First-principles data

DFT (r2SCAN) predicts that Co3Mn (space group Cmmm) has a DOS within ~0.2 eV of E_F of 0.738 states/eV per atom, an average band velocity magnitude at E_F of 3.699 10⁵ m/s, a spin polarisation of the electronic states near the Fermi level of -54.73 % and a largest on-site spin moment of 3.111 μB. In experiments on Co0.75Mn0.25 (alloy, Fm-3m), the ordered moment is 0.6 μB (for Co, average moment).
DFT (r2SCAN) predicts that Y2InP3 (space group P-6m2) has a DOS within ~0.2 eV of E_F of 0.163 states/eV per atom.